First-principles data

- trigonal YAl₂Si₂ (No. 164): GGA-PBEsol V/N 19.6 A^3/atom; vs expt.: volume 20.06 Å³/atom (diffraction)
- KLaAu4O8 (I-4), +2% biaxial strain in the (001) plane: GGA-PBEsol V/N 14.4 A^3/atom
- rhombohedral ordered MgZr₀.₅Ti₀.₅S₃ (No. 146): GGA-PBE V/N 20.4 A^3/atom
- Ag11CuSn4 (Fmm2), +3% biaxial strain in the (010) plane: PET-OMAD-S (machine-learned potential) V/N 18.3 A^3/atom
- CdMg3S4 (P3m1): GGA-PBEsol V/N 23.1 A^3/atom
- tetragonal CsAgO (No. 139): PBE+D4 V/N 27.6 A^3/atom; vs expt.: volume 26.96 Å³/atom (diffraction)
- triclinic SrH₄As₂O₈ (No. 2): SevenNet-0 (machine-learned potential) V/N 12.4 A^3/atom
- wurtzite GaAs (P63mc): SCAN V/N 22.7 A^3/atom; vs expt.: GaAs (F-43m): volume 22.59 Å³/atom (diffraction)
- orthorhombic Li₂MnCl₄ (No. 69): MACE-MPA-0 (machine-learned potential) V/N 20.1 A^3/atom
- KNa2LiO2 (I4mm): GGA-PBEsol V/N 16.3 A^3/atom
- AuCuGa2O4 (P-6m2): GGA-PBEsol V/N 11.4 A^3/atom
- monoclinic ordered In₀.₄Al₀.₆As (No. 5), under biaxial strain of -1% in the (001) plane: GGA-PBEsol V/N 24.5 A^3/atom